Calculated properties

Formula, Space group, System, Functional, Volume [Å³ per atom], experiment
spinel CdIn2O4, Fd-3m, -, r2SCAN+D4, 13.8, volume = 13.75 Å³/atom (diffraction)
rutile GeO2, P4_2/mnm, under uniaxial strain of +2% in the [110] direction, GGA-PBEsol, 9.6, unstrained GeO2 (P42/mnm): volume = 9.21 Å³/atom (diffraction)
RhCu, I4_1/amd, -, BLYP, 13.9, -
YScGe2, Amm2, -, GGA-PBEsol, 20.4, -
RbTlS, P3m1, -, r2SCAN0, 34.1, -
YVO4, Cmcm, -, SG4, 14.8, YVO4 (I41/amd): volume = 13.28 Å³/atom (diffraction)
Ta2WCN2, Pm, -, AM05, 11.1, -
Pb2ZnSeTe2, I-4m2, -, DFT-LDA, 35.4, -